Computed values

We ran DFT-PBEsol on orthorhombic barium disilicide (-1% [010] uniaxial strain) (remark: without LO-TO splitting) and found that its highest Γ-point phonon frequency is 487 cm^-1. Experimentally, BaSi2 (orthorhombic, Pnma) has a highest zone-centre phonon of 486 cm⁻¹ (film, Raman microscopy).
We ran rigid-ion Morse (force field) on rhombohedral MgAl2TiO6 [R3, No. 146] (-2.4% [0001] uniaxial strain) (remark: without LO-TO splitting) and found that its highest Γ-point phonon frequency is 872 cm^-1.
When triclinic Cd2MgZn3Se6 [P1, No. 1] is calculated with DFT-PBEsol (remark: without LO-TO splitting), the highest Γ-point phonon frequency is 294 cm^-1.
When tetragonal BaGaAlSe4 [P4/nbm, No. 125] ((001) biaxial strain, ε = +0.75%) is calculated with MACE-MPA-0 (machine-learned potential) (remark: without LO-TO splitting), the highest Γ-point phonon frequency is 369 cm^-1.
When quaternary Heusler MnCoNiSn ((001) biaxial strain, ε = +0.5%) is calculated with DFT-HSE06 (remark: without LO-TO splitting), the highest Γ-point phonon frequency is 229 cm^-1.
We ran DFT-r2SCAN on In6As5N [P31m] (+0.5% biaxial strain in the (10-10) plane) (remark: without LO-TO splitting) and found that its highest Γ-point phonon frequency is 477 cm^-1.
When FeNi5 [Cmmm] (on the lattice of PdNi5) is calculated with MACE-MPA-0 (machine-learned potential) (remark: without LO-TO splitting), the highest Γ-point phonon frequency is 228 cm^-1.
When GaAlBP3 [Imm2] is calculated with DFT-PBEsol (remark: without LO-TO splitting), the highest Γ-point phonon frequency is 643 cm^-1.
We ran MACE-MPA-0 (machine-learned potential) on tetragonal MgY2Rh [P4/mmm, No. 123] (remark: without LO-TO splitting) and found that its highest Γ-point phonon frequency is 195 cm^-1.
When AuCu2In [P4/mmm] is calculated with PET-MAD-S 1.6 (machine-learned potential) (remark: without LO-TO splitting), the highest Γ-point phonon frequency is 185 cm^-1.
When tetragonal Ti8Fe3Ni [P422, No. 89] (using the Zr8Fe3Ni cell parameters) is calculated with DFT-PBEsol (remark: without LO-TO splitting), the highest Γ-point phonon frequency is 249 cm^-1.
We ran PBEsol+SOC on tetragonal Pb2GeTe2F2 [P-4m2, No. 115] (remark: without LO-TO splitting) and found that its highest Γ-point phonon frequency is 212 cm^-1.
When CaAuLi [Imm2] is calculated with DFT-r2SCAN (remark: without LO-TO splitting), the highest Γ-point phonon frequency is 366 cm^-1.
We ran DFT-r2SCAN on cubic SrAlF6 [Fm-3m, No. 225] ((001) biaxial strain, ε = +3.6%) (remark: without LO-TO splitting) and found that its highest Γ-point phonon frequency is 613 cm^-1.
When rhombohedral BeZnSe2 [R-3m, No. 166] is calculated with DFT-r2SCAN (remark: without LO-TO splitting), the highest Γ-point phonon frequency is 357 cm^-1.
We ran PET-MAD-S 1.6 (machine-learned potential) on Ga3AlSbAs3 [Amm2] (remark: without LO-TO splitting) and found that its highest Γ-point phonon frequency is 336 cm^-1.
When orthorhombic aluminum tetraoxycarbide (Al4CO4) [Cmc21, No. 36] is calculated with DFT-PBEsol (remark: without LO-TO splitting), the highest Γ-point phonon frequency is 892 cm^-1.
When rhombohedral MgInAlO4 [R3m, No. 160] (+1% [0001] uniaxial strain) is calculated with DFT-r2SCAN (remark: without LO-TO splitting), the highest Γ-point phonon frequency is 714 cm^-1.
When trigonal BaCoAsO6 [P312, No. 149] (using the BaRhAsO6 cell parameters) is calculated with DFT-PBEsol (remark: without LO-TO splitting), the highest Γ-point phonon frequency is 666 cm^-1.
We ran PET-OMat-S (machine-learned potential) on tetragonal AlNb2Ru3 [P4/mmm, No. 123] (remark: without LO-TO splitting) and found that its highest Γ-point phonon frequency is 344 cm^-1.
When tetragonal Sc2ZrTiAg8 [I4/mmm, No. 139] is calculated with DFT-PBEsol (remark: without LO-TO splitting), the highest Γ-point phonon frequency is 241 cm^-1.
When tetragonal La2EuCaMg2 [I4/mmm, No. 139] is calculated with MACE-MPA-0 (machine-learned potential) (remark: without LO-TO splitting), the highest Γ-point phonon frequency is 188 cm^-1.
When rocksalt niobium(IV) carbide [Fm-3m, No. 225] (+2.25% [111] uniaxial strain) is calculated with PET-MAD-S 1.6 (machine-learned potential) (remark: without LO-TO splitting), the highest Γ-point phonon frequency is 422 cm^-1. In experiments on unstrained NbC (Fm-3m), the zone-centre TO phonon is 567 cm⁻¹ (zone-centre optical mode, TO and LO not distinguished).
We ran DFT-r2SCAN on tetragonal Sn4PbSe5 [I4/m, No. 87] (pressure: 8 GPa) (remark: without LO-TO splitting) and found that its highest Γ-point phonon frequency is 155 cm^-1.
When orthorhombic Pb4Se2STe [Cmmm, No. 65] is calculated with DFT (LDA) (remark: without LO-TO splitting), the highest Γ-point phonon frequency is 172 cm^-1.
We ran PET-MAD-S 1.6+D3(BJ) (machine-learned potential) on monoclinic Mo2W2Se7S [Cm, No. 8] (-0.5% [001] uniaxial strain) (remark: without LO-TO splitting) and found that its highest Γ-point phonon frequency is 399 cm^-1.
When rhombohedral YInSe2 [R3m, No. 160] is calculated with PET-OMAD-S (machine-learned potential) (remark: without LO-TO splitting), the highest Γ-point phonon frequency is 198 cm^-1.
When alpha-tin(II) sulfide (pressure: 4.5 GPa) is calculated with DFT-r2SCAN (remark: without LO-TO splitting), the highest Γ-point phonon frequency is 299 cm^-1.
We ran MACE-MPA-0 (machine-learned potential) on tetragonal PdFeOTe [P4/nmm, No. 129] (-1% [110] uniaxial strain) (remark: doubtful: this method may have relaxed the cell to another structure than the given one; without LO-TO splitting) and found that its highest Γ-point phonon frequency is 485 cm^-1.
We ran DFT-r2SCAN on rhombohedral LaBiAl2O6 [R3, No. 146] (remark: without LO-TO splitting) and found that its highest Γ-point phonon frequency is 752 cm^-1.
When tetragonal La2MgCd [P4/mmm, No. 123] is calculated with DFT-r2SCAN (remark: without LO-TO splitting), the highest Γ-point phonon frequency is 197 cm^-1.
We ran HISS on tetragonal CaCo2SiGe [I4mm, No. 107] (remark: without LO-TO splitting) and found that its highest Γ-point phonon frequency is 418 cm^-1.